Calculated properties

With PBEsol, we obtain for trigonal WNbCSn (P-3m1, #164) a ρ(300 K) of 32.1 μΩ·cm.
With PBEsol, we obtain for hexagonal TaInS2 (P-6m2, #187) (+1.2% uniaxial strain along [0001]) a ρ(300 K) of 36.6 μΩ·cm.
With PBEsol, we obtain for tetragonal TiTaCu2Ge4 (P4mm, #99) a ρ(300 K) of 17.1 μΩ·cm.
Calculations on TaGe2 (P6222) with r2SCAN yield a ρ(300 K) of 45.7 μΩ·cm. In experiments on it, the resistivity is 70.5 μΩ cm (298 K).
With PBEsol, we obtain for tetragonal ZrRuAg2 (I4/mmm, #139) a ρ(300 K) of 18.9 μΩ·cm.
Calculations on BaRhIrGa2 (I-4m2) with PBEsol yield a ρ(300 K) of 34.8 μΩ·cm.
With PBEsol, we obtain for rhombohedral Ti3Nb3Ir2 (R32, #155) a ρ(300 K) of 29.3 μΩ·cm.
Calculations on MoIr3 (Pm-3m) with PBEsol yield a ρ(300 K) of 14.7 μΩ·cm.
Calculations on hexagonal Ti6Si2As (P-62m, #189) with r2SCAN yield a ρ(300 K) of 30.9 μΩ·cm.
Calculations on monoclinic Zr2Mo2CN (P2/m, #10) with PBEsol yield a ρ(300 K) of 26.6 μΩ·cm.
With r2SCAN, we obtain for tetragonal HfTiIr4Zn2 (P4/mmm, #123) (remark: doubtful) a ρ(300 K) of 12.9 μΩ·cm.
Calculations on hexagonal BaPtP (P-6m2, #187) with PBEsol yield a ρ(300 K) of 48.3 μΩ·cm.
Calculations on CuAl3 (Pmmn) with r2SCAN yield a ρ(300 K) of 4.6 μΩ·cm.
With PBEsol, we obtain for Ti2NbAl3 (P-6m2) a ρ(300 K) of 58.8 μΩ·cm.
With r2SCAN, we obtain for tetragonal MgNi2B2 (I4/mmm, #139) a ρ(300 K) of 15.2 μΩ·cm.
Calculations on Sc2ZrAlC (P4/mmm) with r2SCAN yield a ρ(300 K) of 24.8 μΩ·cm.
Calculations on MgRuZn (Imma) with PBEsol yield a ρ(300 K) of 14.9 μΩ·cm.
Calculations on Zr6AlSn (P4/mmm) with r2SCAN yield a ρ(300 K) of 70.7 μΩ·cm.
Calculations on hexagonal Hf2Al (P6_3/mmc, #194) with PBEsol yield a ρ(300 K) of 41.0 μΩ·cm.
With PBEsol, we obtain for ZrWIr6 (P-6m2) a ρ(300 K) of 10.6 μΩ·cm.
Calculations on 312 MAX phase Ti3C2Sn with PBEsol yield a ρ(300 K) of 14.3 μΩ·cm.
Calculations on rock-salt hafnium(IV) carbide (Fm-3m, #225) (+1.5% uniaxial strain along [110]) with PBEsol yield a ρ(300 K) of 14.2 μΩ·cm. In the lab, unstrained HfC (Fm-3m) shows a resistivity of 37 μΩ cm (295 K, handbook value).
With PBEsol, we obtain for BaIn2 (Fd-3m) a ρ(300 K) of 29.7 μΩ·cm.
With PBEsol, we obtain for cubic YScPdCu (F-43m, #216) a ρ(300 K) of 26.2 μΩ·cm.